Calculated properties

crystal	symmetry	case	theory	remark	result	experiment
InGa2BN4	Pm	-	MACE-MPA-0 (machine-learned potential)	-	ΔHf -0.23 eV per atom	-
GaAl2B3N6	P3m1	under +3% shear between [11-20] and [1-100]	PBEsol	-	directional harmonic mean hole mass ⟨1/mh*⟩⁻¹ 0.711 m0; strain energy Es 2.983 meV per atom; stress in shear 3.765 GPa	-
Ti4CN3	Pm-3m	external pressure of 2.5 GPa	BLYP	-	mean atomic volume 10.0 Å³/atom	-
CoNi3Si8	Pmmm	(001) biaxial strain, ε∥ = +2%, ε⊥ = 0	PBE	-	⟨dNN⟩ 2.354 Å; shortest Co–neighbor distance in the first coordination shell 2.336 Å; distance from cobalt to the furthest atom in its first coordination sphere 2.371 Å	-
YAl2P	P6222	on the lattice of LaAl2P	PBE	-	⟨dNN⟩ 2.657 Å; ⟨dNN⟩ (Y site, 12-fold coordination) 3.351 Å	-
In2B2N3P	Pmm2	external pressure of 2 GPa	rev-vdW-DF2	-	lattice parameter a 3.126 Å; b lattice parameter 6.014 Å; length of lattice vector c 5.828 Å; crystal density 4.914 g cm⁻³; ⟨dNN⟩ 1.661 Å; average distance from the In site to its first coordination shell 2.087 Å	-
zincite (ZnO)	-	-	GLLB-SC	-	theoretical minimum direct band gap 2.329 eV	band gap 3.2 eV (wurtzite)
Ni3GeSi2	Pm	-	SevenNet-0 (machine-learned potential)	without LO-TO splitting	highest Γ-point phonon frequency 401 1/cm	-
In2GaAl3N6	Cm	-	PBE	doubtful: it includes the strain energy of another functional's geometry	ΔHf -0.83 eV per atom	-
Ba2SrZr3O9	Pmm2	-	SevenNet-l3i5 (machine-learned potential)	without LO-TO splitting	highest Γ-point phonon frequency 727 1/cm	-
RuCoAl2	Fm-3m	-	LDA	-	density of states within about 0.2 eV of the Fermi energy 0.610 states/eV per atom; mean Fermi speed 4.270 10⁵ m/s	-
Mg2TiSiO6	R3	-	r²SCAN+D3(BJ)	-	C33 317.8 GPa; C44 98.85 GPa; Voigt-Reuss-Hill Poisson ratio ν_VRH 0.263; speed of sound (longitudinal, polycrystalline) 9.422 km s⁻¹; vt (polycrystal) 5.344 km s⁻¹; θD from elastic constants 839.4 K	-
Ni3Cu3Sn2	Pmm2	-	r²SCAN	-	density of states within about 0.2 eV of the Fermi energy 0.488 states/eV per atom	-
AlB2-type LuB2	P6/mmm	-	PBE	-	mean atomic volume 11.2 Å³/atom	volume 11.26 Å³/atom (diffraction)
β-Si3N4	P63/m	external pressure of 3 GPa	CHGNet 0.3.0 (machine-learned potential)	-	mean atomic volume 10.5 Å³/atom	Si3N4 (P63/m) at ambient pressure: volume 10.39 Å³/atom (200 K, diffraction)
AgReO4	I41/a	-	PBE	-	lattice parameter a 5.585 Å; length of lattice vector c 11.59 Å; crystal density 6.580 g cm⁻³; ⟨dNN⟩ 1.879 Å	a = 5.378, c = 11.805 Å (scheelite), density 7.05 g/cm³ (298 K)
GaAlNP	R3m	external pressure of 5 GPa	r²SCAN	-	lattice parameter a 3.421 Å; length of lattice vector c 17.26 Å; crystal density 4.035 g cm⁻³; ⟨dNN⟩ 2.041 Å; shortest N–neighbor distance in the first coordination shell 1.961 Å; distance from nitrogen to the furthest atom in its first coordination sphere 2.029 Å	-
Cr3SnO8	C2/m	external pressure of 6 GPa	PBEsol	-	net magnetic moment μ 0.50 Bohr magnetons per atom	-
CoCu	P-6m2	-1.6% isotropic strain within the (11-20) plane	PBEsol	-	density of states within about 0.2 eV of the Fermi energy 1.068 states/eV per atom; mean Fermi speed 3.057 10⁵ m/s; degree of spin polarisation around EF -67.44 %; maximum local spin moment 1.573 μB; strain energy Es 5.307 meV per atom; mean in-plane stress σ∥ (positive = tensile) -4.569 GPa	-
TiAl3O6	R3	-	PW91	-	theoretical bandgap energy 0.00 eV	-
t-Te	-	-	PBEsol+D3	-	mean atomic volume 31.1 Å³/atom	volume 33.77 Å³/atom (diffraction)
Fe3CoNi8	P2/m	-	r²SCAN	-	net magnetic moment μ 1.36 Bohr magnetons per atom	-
Ge2PBr	-	sheet, -1% biaxial strain in its plane	LDA	-	directional harmonic mean hole mass ⟨1/mh*⟩⁻¹ 0.342 m0; strain energy Es 1.307 meV per atom; avg. in-plane σ2D (tension > 0) -1.058 N/m	-
Na2NiF6	Fm-3m	-	PBEsol	-	bulk modulus 35 GPa	-